Computed values

We ran PET-OMAD-S (machine-learned potential) on a neutral scandium vacancy (8-fold site) in Sc3Ir2Cu in No. 123 (24-atom supercell, referenced to the pure elements) and found that its E_f is 3.97 eV. We ran PBEsol on Ca4SbTe2Br in No. 66 and found that its photon energy at which the absorption coefficient reaches 10 μm⁻¹ is 1.971 eV, its optical reflectance for 589 nm light is 31.61 %, its refractive index at 589 nm is 3.439, its extinction coefficient κ (λ = 589 nm) is 0.640, its refractive index at 193 nm is 1.438 and its extinction coefficient κ (λ = 193 nm) is 1.897. When the (11-20) surface of TaMo2C in P63/mmc (6.0 Å film) is calculated with r²SCAN (remark: doubtful: the cells may differ in a second way, such as a distortion that only some of them made, so their differences needn't come from the stated change), the shortest nearest-neighbor distance is 1.971 angstrom. We ran r²SCAN on the (110) surface plane of ScPt2Si in No. 63 (thickness t = 6.9 Å) and found that its calculated band-gap energy is 0.00 eV. We ran PBEsol on the (11-20) surface plane of Cu7Al in No. 166 (thickness t = 5.2 Å) (remark: doubtful: the k-mesh, or the interpolation on it, may be too coarse) and found that its DOS within ~0.2 eV of EF is 0.346 states/eV per atom. When Li substituting for Pt (next to 11 Pt and 1 Ti) in TiPt8 in I4/mmm (4.17% Li) is calculated with HSE06, the DOS within ~0.4 eV of EF is 0.554 states/eV per atom. When the (0001) surface plane of Cs3Bi2Cl9 (cesium nonachlorodibismuthate) in No. 150 (thickness t = 9.4 Å) is calculated with N12-SX, the calculated band-gap energy is 4.17 eV. In the lab, bulk Cs3Bi2Cl9 (Pnma) shows an optical gap of 3.28 eV (spectroscopic ellipsometry). We ran r²SCAN on a tin atom occupying a magnesium lattice site in MgTi in No. 129 (substituted fraction x = 1/18) and found that its unit cell dimension a is 2.892 angstrom, its c lattice constant is 9.282 angstrom, its average nearest-neighbor distance at the 12-coordinate dopant site is 3.096 angstrom and its relative variation of the volume per atom is -0.258 %. We ran HSE06 on Mg2CdS2Se in No. 36 and found that its 50th-percentile optical transition energy is 7.506 eV. When an antimony atom occupying a tellurium lattice site (site 1 of 4) in WSTe in No. 1 (substituted fraction x = 1/8) is calculated with LDA (remark: doubtful: it includes the strain energy of another functional's geometry), the substitution energy E_sub is 0.93 eV. We ran CHGNet 0.3.0 (machine-learned potential) on the (010) surface plane of Be2HgZnSe4 in No. 8 (thickness t = 5.8 Å) and found that its surface energy γ is 0.20 J/m2. When the (10-10) surface plane of ordered Zr0.5Ti0.5N in No. 164 (thickness t = 6.3 Å) is calculated with HSE06 (remark: doubtful: it includes the strain energy of another functional's geometry), the surface energy γ is 2.59 J/m2.